{"compound": "zircon (ZrSiO4)", "system": "on the r2SCAN structure", "method": "r2SCAN with independent particles and HSE06's gap, where absorption reaches 1 per μm", "remark": "by direct transitions alone, 0.32 eV above the indirect gap", "theoretical optical gap [eV]": 6.77, "observed": "band gap 6.5 eV (body-centred tetragonal, approximate experimental value)"}
{"compound": "WMnO4", "space_group": "P2/c", "method": "HSE06", "lattice constant a [Å]": 4.825, "lattice constant b [Å]": 5.789, "lattice constant c [Å]": 4.981, "cell angle β [degrees]": 91.14, "observed": "a = 4.823, b = 5.753, c = 4.992 Å (monoclinic wolframite, 1.5 K, diffraction, on the paper's own axes)"}
{"compound": "akimotoite (MgSiO3)", "space_group": "R-3", "method": "revTPSS", "elastic constant C33 [GPa]": 352, "elastic constant C44 [GPa]": 104, "elastic constant C66 [GPa]": 146, "observed": "C33 368 GPa (single crystal, Brillouin spectroscopy at room conditions), C44 104 GPa (single crystal, Brillouin spectroscopy at room conditions), C66 152 GPa (ilmenite, single crystal)"}
{"compound": "rock-salt YN", "method": "PBE", "volume [Å³ per atom]": 14.8, "observed": "volume 14.50 Å³/atom (diffraction)"}
{"compound": "AuCl3", "space_group": "P2_1/c", "method": "HSE06", "lattice constant a [Å]": 7.250, "lattice constant b [Å]": 11.774, "lattice constant c [Å]": 6.968, "cell angle β [degrees]": 115.51, "observed": "a = 6.57, b = 11.04, c = 6.44 Å (X-ray cell quoted from Acta Cryst. 11, on the paper's own axes)"}
{"compound": "Rh3Ce", "space_group": "Pm-3m", "method": "PET-OMATPES (a learned potential that was trained on r2SCAN), at its own relaxed structure and not DFT's", "volume [Å³ per atom]": 16.4, "observed": "volume 16.28 Å³/atom (diffraction)"}
{"compound": "HgCs2Cl4", "space_group": "Pnma", "method": "BEEF-vdW", "formation energy [eV per atom]": -1.57}
{"compound": "Ti3Nd2BaO10", "space_group": "P2_1/m", "method": "PBEsol", "remark": "it relaxed far from the starting structure", "volume [Å³ per atom]": 12.9, "observed": "volume 12.99 Å³/atom (diffraction)"}